Simulation summary

compound & space group & case & method & remark & result & experiment \\
\hline
beta′-molybdenum(VI) oxide & P2$_{1}$/c, no. 14 & (0 0 1) surface plane & r2SCAN & - & surface energy 0.29 J/m2 & - \\
BaMn2OTe2 & Imm2 & - & r2SCAN+rVV10 & - & spin-phonon shift at Γ 26 cm⁻¹; lowest optical vibration at Γ in either order 61 cm⁻¹ & - \\
lead metatantalate (PbTa$_{2}$O$_{6}$) & Pnma, no. 62 & - & r2SCAN & - & bulk modulus 135 GPa & - \\
GaSiSbTe & P-6m2 & - & vdW-DF3-opt2 & - & formation energy -0.07 eV/atom & - \\
orthorhombic distrontium germanide & - & - & r2SCAN & - & volume 33.7 Å³/atom & volume = 33.67 Å³/atom (diffraction) \\
Se8 Sr1 Ta1 Ti1 Tl5 & P2, no. 3 & (1 0 0) surface plane & r2SCAN+rVV10 & - & surface energy 0.32 J/m2 & - \\
Gd1 O6 Rb1 Ti2 & Cmc2$_{1}$, no. 36 & - & r2SCAN & - & shear modulus 56 GPa; Young's modulus 139 GPa & - \\
Cu1 La1 P2 Zn1 & P3m1, no. 156 & - & HSE06 & - & computed band gap 0.49 eV & - \\
half-Heusler ZrRuTe & - & temperature: 900, carriers: holes, doping: 19 & AMSET, without screening, in r2SCAN with spin-orbit coupling & - & mobility of holes at 900 K by AMSET 13 cm²/(V s); Seebeck coefficient with 10¹⁹ holes per cm³ at 900 K by AMSET 608 μV/K; peak power factor with holes at 900 K by AMSET 84.2 μW/(cm K²) & - \\
tetragonal perovskite TiSnO$_{3}$ & - & - & r2SCAN & - & net magnetic moment 0.00 μB/atom & - \\
LuScPd4Ag4 & Amm2 & - & PBEsol & - & volume 16.4 Å³/atom & - \\
indium monoxide (InO) & I4/mmm, no. 139 & temperature: 300 & Boltzmann equation in r2SCAN & - & mean lattice thermal conductivity at 300 K by the Boltzmann equation in r2SCAN 23.49 W/(m K); lattice thermal conductivity in its worst direction at 300 K by the Boltzmann equation in r2SCAN 20.31 W/(m K); ratio of the best direction's lattice thermal conductivity to the worst's at 300 K by the Boltzmann equation in r2SCAN 1.23; mean width of the phonons, as a share of their frequency, at 300 K by the Boltzmann equation in r2SCAN 1.86 %; share of the lattice thermal conductivity that is tunnelling between modes at 300 K by the Boltzmann equation in r2SCAN 1.23 % & - \\
As4 Cd1 Ge2 Mg1 & I$\bar{4}$, no. 82 & wavelength: 670, thickness: 2500, diameter: 30, bias: 5, gap: HSE06, bands: semilocal & HSE06, with r2SCAN's spin-orbit correction & - & computed band gap in the photodiode 1.06 eV & - \\
Br3 Cl4 Li1 Nb3 Sb1 & P3m1, no. 156 & - & r2SCAN & - & electronic permittivity by r2SCAN 8.17 & - \\
Cd1 K1 Se3 Tl1 & Cc, no. 9 & - & HSE06 & - & computed least direct gap 1.61 eV & - \\
N18 Sc12 Ti5 & P$\bar{1}$, no. 2 & (0 3 $\bar{1}$) surface plane & r2SCAN & - & surface energy 1.36 J/m2 & - \\
Y2CrO5 & Pnma & (210) surface & r2SCAN & - & ionization energy 4.61 eV & - \\
N1 O2 Zr5 & C2/c, no. 15 & - & linear response in r2SCAN & - & electron-phonon coupling λ 0.47 & - \\
Ca1 Cr3 O4 & Pm$\bar{3}$n, no. 223 & - & r2SCAN+U & - & bulk modulus 160 GPa & - \\
Hg2 O3 Tl1 & Pmmn, no. 59 & - & PBEsol & - & density 10.68 g/cm³; energy above competing phases 97 meV/atom; states at Fermi level 0.12 per eV per atom & - \\
C1 Hf1 Ru3 & Pm$\bar{3}$m, no. 221 & - & Meep, on r2SCAN & - & wire-grid extinction ratio at 365 nm 48.5 dB; wire-grid transmittance at 365 nm 58 % & - \\
Ca1 Mg1 S8 Tm5 & Immm, no. 71 & wavelength: 555, thickness: 200 & PBEsol & - & contrast of the reflectance between polarisations at 555 nm 5 points & - \\
NaCl-type dysprosium antimonide & - & - & r2SCAN & - & phonon-limited resistivity at 300 K 22.0 μΩ cm & - \\
LaNb2B6 & Immm & - & r2SCAN & - & density 6.30 g/cm³; energy above competing phases 127 meV/atom; cohesive energy 6.57 eV/atom; states at Fermi level 0.33 per eV per atom & - \\
Ga1 N3 & C2/c, no. 15 & - & HSE06 & - & volume 17.4 Å³/atom & - \\
praseodymium oxytelluride (Pr$_{2}$O$_{2}$Te) & I4/mmm, no. 139 & temperature: 300 & Boltzmann equation in r2SCAN+rVV10 & - & mean lattice thermal conductivity in r2SCAN with dispersion forces at 300 K 9.1 W/(m K); lattice thermal conductivity in its worst direction at 300 K by the Boltzmann equation in r2SCAN 4.38 W/(m K); ratio of the best direction's lattice thermal conductivity to the worst's at 300 K by the Boltzmann equation in r2SCAN 2.60; mean width of the phonons, as a share of their frequency, at 300 K by the Boltzmann equation in r2SCAN 1.10 %; share of the lattice thermal conductivity that is tunnelling between modes at 300 K by the Boltzmann equation in r2SCAN 1.00 % & - \\
Al15 As20 B1 In4 & P1, no. 1 & (1 0 2) surface plane & r2SCAN+rVV10 & - & surface energy 0.81 J/m2 & - \\
Sc4AsSe3 & R-3m & - & r2SCAN & - & net magnetic moment 0.00 μB/atom & - \\
Al1 Br1 Cl5 Ga1 H4 S2 & P1, no. 1 & - & r2SCAN+rVV10 & - & shear modulus 6 GPa; Young's modulus 14 GPa & - \\
vaterite calcium carbonate (Cc model) & - & (0 2 1) surface plane & r2SCAN & may be polar & surface energy 0.81 J/m2 & CaCO3 (R-3c): surface energy = 0.23 J/m² (experimental) \\
Mo3 O12 Rb2 Se1 & P31c, no. 159 & - & r2SCAN, static, by perturbation theory & - & powder-averaged static d 7.58 pm/V; largest static d for like polarisations 10.39 pm/V & - \\
Ga1 In1 Te2 & Cm, no. 8 & - & HSE06+D3 & - & net magnetic moment 0.00 μB/atom & - \\